Computed values

DFT-LDA run on tetragonal potassium lithium selenide KLiSe [P4/nmm] finished: elastic stiffness constant C33 = 49.82 GPa, elastic stiffness constant C44 = 15.42 GPa, isotropic Poisson ratio (VRH) = 0.253, polycrystalline longitudinal elastic wave velocity vl = 4.291 km s⁻¹, vt (polycrystal) = 2.469 km s⁻¹, Debye temperature from elastic constants = 289.0 K
HSE06 hybrid DFT run on IrCo2Al3 [P4/mmm] finished: magnetic moment per atom = 0.2 μ_B/atom
GGA-PBEsol run on CdMg3Se2STe [Cm] finished: CBM effective mass = 0.18 m_0
PET-OMat-S (machine-learned potential) run on AlSb [F-43m] finished: κl,avg (300 K) = 39.47 W m-1 K-1, Tr(κL)/3 at 300 K with zero isotopic mass variance = 40.57 W m-1 K-1; vs measured: thermal conductivity 56 W/(m K) (300 K)
HSE06+BSE run on rhombohedral zinc tin chloride ZnSnCl₆ [R3̄] finished: binding energy of the lowest Q = 0 exciton = 0.549 eV, energy of the first bright exciton = 2.603 eV
r2SCAN meta-GGA run on orthorhombic barium molybdenum oxide BaMo₂O₄ [Cmcm] finished: theoretical electronic band gap = 0.0 eV
r2SCAN+rVV10 run on monoclinic hafnium tin sulfide HfSnS₄ [C2/c] finished: min. optical phonon freq. at Γ (imag. as negative) = 46.71 1/cm
PET-OMat-S (machine-learned potential) run on hexagonal Nb₅C₂N₃ [P6̄m2] finished: G_VRH = 179.5 GPa, polycrystalline Young's modulus (Hill) = 447.1 GPa, elastic stiffness constant C11 = 519.2 GPa, elastic stiffness constant C12 = 169.6 GPa, elastic stiffness constant C13 = 144.1 GPa, elastic stiffness constant C33 = 700.7 GPa